Computed values

Measurements on KHO (P21/c) find a volume of 14.04 Å³/atom (diffraction). We ran r2SCAN meta-GGA on KHO [P21, no. 4] and found that its volume is 13.6 Å^3/atom.
We ran DFT (PBEsol) on ordered Cs0.25Rb0.25Li0.5I [Imm2, no. 44] and found that its direction-averaged optical dielectric constant is 3.213 and its zero-frequency electronic refractive index (directional average) is 1.793.
We ran r2SCAN meta-GGA on PdPt2Sn4 [Cm] and found that its DOS within ~0.4 eV of EF is 0.327 states/eV per atom, its Γ-point frequency of the computational cell's topmost phonon branch is 197.1 1/cm and its formation energy referenced to the C2/m phases of Pd3Sn4 and Pt3Sn4 is -13.19 meV per atom.
We ran HISS on CdSnSe2 [C2/m] and found that its volume is 24.8 Å^3/atom.
When VB4 [C2/m, no. 12] is calculated with r2SCAN meta-GGA, the DOS within ~0.4 eV of EF is 0.314 states/eV per atom.
When ordered AgInSe0.5S1.5 [C2, no. 5] (biaxial ε∥ = +1%, (001) plane) is calculated with DFT (PBEsol), the computed energy gap is 0.15 eV.
When MgCdPd3Si [R3m, no. 160] (+1.6% axial strain in the [1-100] direction) is calculated with r2SCAN meta-GGA, the DOS within ~0.2 eV of EF is 0.201 states/eV per atom, the elastic strain energy is 1.889 meV per atom and the σ (uniaxial, tension positive) is 2.295 GPa.
We ran DFT (PBEsol) on CsI2 [C2/m, no. 12] (+2.25% shear, axes [010] and [100]) and found that its static dielectric constant is 10.9.
When TaOI3 [C2/m, no. 12] is calculated with MACE-MPA-0+D3(BJ) (machine-learned potential), the Γ-point frequency of the computational cell's topmost phonon branch is 271.7 1/cm.
When YVOSe2 [C2/m, no. 12] (at a pressure of 5 GPa) is calculated with r2SCAN meta-GGA, the longest V–X distance (X = first-shell neighbor) is 2.537 Å and the ΔV/V0 is -5.004 %.
When ordered Al2Zr0.5Ti0.5O5 [Amm2, no. 38] is calculated with DFT (PBEsol), the bulk modulus B is 181 GPa.
When Pb4HgS3Se2 [I4mm, no. 107] is calculated with DFT (PBEsol), the DOS within ~0.2 eV of EF is 0.096 states/eV per atom.